SrMoO₄ (R-3m, #166) by PBEsol -> E_f -2.27 eV per atom; vs experimental value: SrMoO4 (I41/a): formation enthalpy = -370.3 kcal/mol, or -2.676 eV/atom (298 K)
Sc₂InYN₄ (Cmmm, #65) by sX-LDA -> calculated bandgap 1.59 eV
FrAu₂CuSe₂ (C2/m, #12) by HSE06 -> calculated bandgap 2.15 eV
Ge₂CN₄ (Aea2, #41) by optB88-vdW -> calculated bandgap 3.19 eV
high-pressure clinoenstatite (MgSiO₃) (C2/c, #15), at 4 GPa by HSE06 -> a-axis lattice constant 9.300 Å, unit cell dimension b 8.732 Å, lattice parameter c 4.951 Å, volumetric mass density 3.392 g/cm³, mean NN distance 1.689 Å, shortest Mg nearest-neighbour distance 1.989 Å; vs experimental value: MgSiO3 (enstatite, Pbca) at ambient pressure: density = 3.2 g/cm³ (298 K)
ZrTaMo2 (Fm-3m) by PBEsol -> electron-phonon interaction constant lambda 0.670, electron mean free path at 300 K 5.333 nm
BaSrAuBi (F-43m) by r²SCAN -> bulk modulus B 35 GPa
Ba₂Hg (I4/mmm, #139) by MACE-MPA-0 (machine-learned potential) -> V/N 46.1 Å³/atom; vs experimental value: volume = 44.66 Å³/atom (diffraction)
BaIn₂PbCl₆ (R3, #146) by PBEsol -> static dielectric constant κ 14.7
In₂SnO₅ (Cmcm, #63) by HSE06 -> calculated bandgap 2.92 eV
ZnPbP₂ (P-4m2, #115) by PET-MAD-S 1.6 (machine-learned potential) -> E_f -0.09 eV per atom
Cs₂AgAs (Cmcm, #63), biaxial ε∥ = +4.5%, (001) plane by r²SCAN -> lowest zone-center optical phonon frequency (negative if imaginary) 32.93 cm^-1, direction-averaged optical dielectric constant 6.156, long-wavelength index of refraction (isotropic average) 2.481